DFT results

cadmium aluminum oxide in P-42m
functional: B3LYP
bulk modulus B: 111 GPa

ScAgGa in P-6m2
functional: HSE06
bulk modulus B: 89 GPa

Rb2Li2SnO4 in C2/m
functional: MACE-MPA-0 (machine-learned potential)
bulk modulus B: 65 GPa

LaNi2Ga5 in Immm
functional: PBEsol
bulk modulus B: 102 GPa

Hf2ZnNi3Al2 in P-4m2
functional: PBEsol
bulk modulus B: 159 GPa

In2Ga2AlSb5 in I-4m2
functional: PET-OMAD-S (machine-learned potential)
bulk modulus B: 44 GPa

Sn3S5Se in Cm
functional: rVV10
bulk modulus B: 36 GPa

Mg4ZnS5 in I-4m2
functional: PBEsol
bulk modulus B: 62 GPa

Zr2Ta3Al in Cmmm
functional: HSE06
bulk modulus B: 145 GPa

MgHgO2 in R-3m
functional: PBEsol
bulk modulus B: 103 GPa

zinc-blende cadmium monosulfide in F-43m
functional: AFQMC
bulk modulus B: 65 GPa
measured: CdS (P63mc): bulk modulus = 60.7 GPa

CsLiPtF6 in P312
functional: SevenNet-0 (machine-learned potential)
bulk modulus B: 25 GPa

Cd3Mg2STe4 in R3m
functional: PBEsol
bulk modulus B: 41 GPa

Po3TeCl4 in Cm
functional: rVV10
bulk modulus B: 19 GPa

WTiSn2S8 in C2/m
functional: PET-MAD-S 1.6 (machine-learned potential)
bulk modulus B: 40 GPa

Mg3SeTe2 in I-4m2
functional: PET-MAD-S 1.6+D3(BJ) (machine-learned potential)
bulk modulus B: 40 GPa

Eu3Mg2Cu2P4 in P-3m1
functional: r2SCAN
bulk modulus B: 68 GPa

SrAuPtSi2 in I-4m2
functional: HSE06
bulk modulus B: 104 GPa

ZnWN2 in P63mc
functional: PET-OMat-S (machine-learned potential)
bulk modulus B: 254 GPa

strontium dithionate in R3
functional: MACE-MPA-0+D3(BJ) (machine-learned potential)
bulk modulus B: 18 GPa

Fe2InB2 in Cmmm
functional: PBEsol
remark: not the ground state
bulk modulus B: 189 GPa

SrZnWO5 in C2/c
functional: HISS
bulk modulus B: 114 GPa

LaPtGe2Al in I4mm
functional: PBEsol
bulk modulus B: 107 GPa

AgHf2Ti in P4/mmm
functional: MACE-MPA-0 (machine-learned potential)
bulk modulus B: 115 GPa